DFT results

## Pt3 Se4 Te2 [Cm, no. 8], isolated sheet, thickness of 2 layers
vdW-DF3-opt2 results
remark: doubtful
valence band maximum below the vacuum level: 4.51 eV

## perovskite potassium tantalate
HSE results
calculated widest band gap in the vicinity of the Fermi level: 3.586 eV
calculated energy of the lowest unoccupied state relative to the highest occupied state: 3.586 eV
observed: band gap 3.6 eV (perovskite)

## Mo1 Re1 S4 [Pc, no. 7], isolated sheet, 1 monolayer
r2SCAN+D3(BJ) results
energy of cleavage: 0.46 J m⁻²

## Ag1 As4 Cu3 Sr2 [C222, no. 21]
r²SCAN results
a-axis lattice constant: 6.138 angstrom
b: 6.170 angstrom
length of lattice vector c: 10.28 angstrom

## Mg2 N1 Sc6 [Fm-3m, no. 225]
MACE-MPA-0 (machine-learned potential) results
formation energy per atom: -0.44 eV per atom

## Cu4 Ni3 [R3m, no. 160]
GGA-PBEsol results
D(E) averaged from about 0.4 eV below to about 0.4 eV above EF: 0.934 states/eV per atom
spin polarisation near the Fermi level: -21.95 %
highest spin moment of any atom: 0.456 μB

## Bi1 Cu4 In3 Sb1 Sn3 [Pm, no. 6]
MACE-MPA-0 (machine-learned potential) results
enthalpy of mixing ΔH_mix from the R3m end members Cu4In3Sn3Sb2 and Cu4In3Sn3Bi2: -0.156 meV per atom

## In2Ga4P5As [P3m1], Pb substituting for Ga (site 2 of 4), 1 in 16
HSE results
calculated widest band gap in the vicinity of the Fermi level: 0.419 eV
calculated energy of the lowest unoccupied state relative to the highest occupied state: 0.000 eV

## ordered MgHf0.25Zr0.75RhGa [P-43m, no. 215]
MS0 results
index of refraction at 193 nm: 1.262
k at 193 nm: 2.063

## calcium hexafluorosilicate [Fm-3m, no. 225], neutral missing Si atom, 32-atom simulation cell, with respect to the elemental phases
r2SCAN+D3(BJ) results
remark: doubtful: it includes the strain energy of another functional's geometry
formation energy: 22.51 eV

## In3Ga2AlAs6 [Pmm2], neutral Ga vacancy, 24-atom cell
DFT-LDA results
calculated energy of the lowest unoccupied state relative to the highest occupied state: 0.000 eV

## Cu5 Ni1 Pt2 [Pbam, no. 55], neutral Cu-on-Ni antisite, 32-atom simulation cell
GGA-PBEsol results
D(E) averaged from about 0.4 eV below to about 0.4 eV above EF: 0.728 states/eV per atom

## Ca1 Mg3 Zn8 [Cm, no. 8], neutral missing Mg atom (next to 4 Mg and 12 Zn), 36-atom simulation cell, with respect to the elemental phases
SevenNet-l3i5 (machine-learned potential) results
formation energy: 0.89 eV

## Nb3 Ni2 [I4/mmm, no. 139], neutral Ni-on-Nb antisite (14-fold site), supercell size: 25 atoms, chemical potential limit: Nb-rich
MACE-MPA-0 (machine-learned potential) results
formation energy: 0.81 eV

## AgCu9 [P4/mmm], (101) surface, 10.2 Å film
DFT-LDA results
remark: doubtful: it includes the strain energy of another functional's geometry
surface energy σ: 2.09 J m⁻²

## Co1 O6 Se1 Sr1 [P312, no. 149], neutral Li interstitial, 27-atom simulation cell
GGA-PBEsol results
D(E) averaged from about 0.4 eV below to about 0.4 eV above EF: 0.375 states/eV per atom
spin polarisation near the Fermi level: -62.53 %
total spin magnetic moment of the cell: 2 μB
highest spin moment of any atom: 0.466 μB

## ScRuPtSn [I-4m2], Sb substituting for Sn, 1 in 8
TPSS results
D(E) averaged from about 0.4 eV below to about 0.4 eV above EF: 0.311 states/eV per atom

## Ba2ZrTaO6 [Fm-3m]
SG4 results
B0: 177 GPa

## Ag3 Cu3 Sn2 [Pmm2, no. 25]
HSE results
calculated band gap Eg: 0.00 eV

## strontium aluminum niobate [Fm-3m, no. 225], substitutional Ta impurity at the Nb site, 1/4 substitution
GGA-PBEsol results
calculated widest band gap in the vicinity of the Fermi level: 3.105 eV
calculated energy of the lowest unoccupied state relative to the highest occupied state: 3.105 eV

## C6 Ta1 V5 [C2/m, no. 12], (010) surface plane, film 4.4 angstroms in thickness
r²SCAN results
mean nearest-neighbour distance: 2.040 angstrom
height difference between the highest and lowest nuclei in the film: 3.074 angstrom
minimum atomic pair distance r_min: 1.973 angstrom

## Bi1 Ir1 Te1 [P213, no. 198], (001) surface plane, film 13.0 angstroms in thickness
r²SCAN results
valence band maximum below the vacuum level: 4.74 eV

## Ag3AuSe2 [R32], Cd substituting for Ag, 1 in 12
HSE results
remark: doubtful: it includes the strain energy of another functional's geometry
substitution energy E_sub: 0.27 eV

## As1 B5 P2 Sb2 [C2, no. 5], (100) surface plane, film 15.3 angstroms in thickness
HISS results
E_vac − E_CBM: 4.28 eV

## Al16 Co1 Rh15 [Fm-3m, no. 225]
optB88-vdW results
D(E) averaged from about 0.4 eV below to about 0.4 eV above EF: 0.354 states/eV per atom

## N2 O1 Ta1 Y1 [Pmc21, no. 26], (110) surface plane, film 9.4 angstroms in thickness
HSEsol results
calculated band gap Eg: 3.52 eV
observed: bulk N2 O1 Ta1 Y1 (alloy, Pnma): band gap 2.1 eV (diffuse reflectance)

## Al1 Ba2 Li1 S4 [P21/m, no. 11], substitutional Cl impurity at the S site (site 1 of 3), 1/16 substitution
r2SCAN-L results
remark: doubtful: it includes the strain energy of another functional's geometry
substitution energy E_sub: 1.02 eV

## Fe1 Ni1 Si2 Zr1 [I-4m2, no. 119]
MACE-MPA-0 (machine-learned potential) results
remark: without LO-TO splitting
maximum zone-center phonon frequency (no LO-TO splitting): 417 cm^-1

## Al2 C2 Mn1 Mo3 [P3m1, no. 156], (11-20) surface plane, film 5.9 angstroms in thickness
GGA-PBEsol results
surface energy σ: 2.77 J m⁻²

## hexagonal diamond silicon [P63/mmc, no. 194], substitutional Na, 1/36 substitution
r²SCAN results
a-axis lattice constant: 3.847 angstrom
length of lattice vector c: 6.382 angstrom
average bond length at the dopant site (4 nearest neighbors): 2.741 angstrom
relative variation of the volume per atom: 1.665 %

## H1 S2 Sb1 [P-1, no. 2], neutral Sb self-interstitial, 32-atom simulation cell
r2SCAN+rVV10 results
calculated widest band gap in the vicinity of the Fermi level: 0.784 eV
calculated energy of the lowest unoccupied state relative to the highest occupied state: 0.000 eV

## Ni4 Zn1 [I4/m, no. 87], (110) surface plane, film 3.9 angstroms in thickness
GGA-PBEsol results
mean nearest-neighbour distance: 2.361 angstrom
height difference between the highest and lowest nuclei in the film: 2.886 angstrom
minimum atomic pair distance r_min: 2.348 angstrom